DFT results

| crystal | space group | case | functional | remark | result | measured |
|---|---|---|---|---|---|---|
| β-cristobalite SiO2 | I-42d, no. 122 | (110) surface plane, 7.1 Å thick | PBEsol | - | surface energy σ 2.03 J/m^2 | SiO2 (phase not stated): mean surface energy = 0.287 J/m² |
| Ti3Pd5 | P4/mmm, no. 123 | (110) surface plane, 4.7 Å thick | r2SCAN | doubtful: it includes the strain energy of another functional's geometry | surface energy σ 1.65 J/m^2 | - |
| Al4P3As | Cm, no. 8 | (010) surface plane, 9.8 Å thick | HSE06 | - | calculated band gap 1.60 eV | - |
| ZrTaNbN3 | Cm, no. 8 | - | PBE | - | ρ_calc 10.10 g/cc; mean nearest-neighbour distance 2.204 angstrom; a-axis length 12.30 angstrom; unit cell dimension b 3.043 angstrom; lattice parameter c 7.673 angstrom; angle between the a and c axes of the conventional cell 111.1 degrees | - |
| Hf2Zr2C3N | R-3m, no. 166 | (11-20) surface plane, 8.2 Å thick | LDA | - | work function φ 3.32 eV | - |
| ThCr2Si2-type ScCo2Si2 | - | (100) surface plane, 5.6 Å thick | PBE | - | work function φ 4.49 eV | - |
| MgZn2As2P4 | P-42m, no. 111 | - | PBEsol | - | average DOS within approximately ±0.4 eV of the Fermi level 0.251 states/eV per atom | - |
| CoCu | R-3m | (11-20) surface, 6.1 Å film | PBEsol | - | calculated band gap 0.00 eV | - |
| ilmenite-type CaSnO3 | - | - | r²SCAN+rVV10 | - | mean atomic volume 13.3 Å³ per atom | volume = 13.29 Å³/atom (diffraction) |
| Sb2S2BrI | Pmn21, no. 31 | nanosheet, thickness of 2 layers | LDA | - | calculated Eg (direct) 1.544 eV | - |
| Ga3Al2P4As | Imm2 | (100) surface, 7.9 Å film | PBE | - | ionisation energy 5.44 eV | - |
| Sr2PbO4 | Pbam, no. 55 | neutral Vac_Sr center, supercell size: 28 atoms, reference: pure elements | SevenNet-l3i5 (machine-learned potential) | - | E_form 7.31 eV | - |
| CuPt-ordered In2PAs | - | - | PET-MAD-S 1.6 (machine-learned potential) | - | formation energy -0.37 eV per atom | - |
| Ti2AlN MAX phase | - | Pb_Al center, substitution level 1/8 | r2SCAN | - | average DOS within approximately ±0.4 eV of the Fermi level 0.436 states/eV per atom | - |
| GaAlN2 | P3m1, no. 156 | (11-20) surface plane, 6.3 Å thick | LDA | doubtful: it includes the strain energy of another functional's geometry | surface energy σ 2.21 J/m^2 | - |
| Sn2GeSi5 | P1 | - | PBE0 | - | calculated band gap 1.43 eV | - |
| Mg3CdZn2O6 | P3m1 | - | HSE06 | - | calculated widest band gap in the vicinity of the Fermi level 2.628 eV; calculated HOMO-LUMO gap 2.628 eV | - |
| B1 BaSe | - | (110) surface plane, 11.6 Å thick | r2SCAN | - | surface energy σ 0.69 J/m^2 | - |
| Ti2CN | R-3m, no. 166 | neutral H_i center, supercell size: 28 atoms, reference: pure elements | PET-MAD-S 1.6 (machine-learned potential) | - | E_form 1.36 eV | - |
| GaAl2AsSb2 | Imm2 | (010) surface, 12.7 Å film | PBE | - | ionisation energy 4.77 eV | - |
| Ir2Zn11 | I-43m, no. 217 | Fe_Ir center, substitution level 1/4 | LAK | - | average DOS within approximately ±0.4 eV of the Fermi level 0.242 states/eV per atom; spin polarization near EF -17.76 %; total magnetization of the cell 2.361 μ_B; maximum spin magnetic moment on a single atom 2.606 μ_B | - |
| In2GaAsP2 | Cc, no. 9 | (010) surface plane, 12.3 Å thick | HSEsol | - | calculated band gap 1.68 eV | - |
| Ti2VC3 | Immm, no. 71 | - | GFN1-xTB (tight binding) | - | K0 260 GPa | - |
| Ga3Al3N5P | P3m1, no. 156 | neutral Vac_N center (site 5 of 5), 36 atoms/cell | LDA | - | average DOS within approximately ±0.4 eV of the Fermi level 0.161 states/eV per atom | - |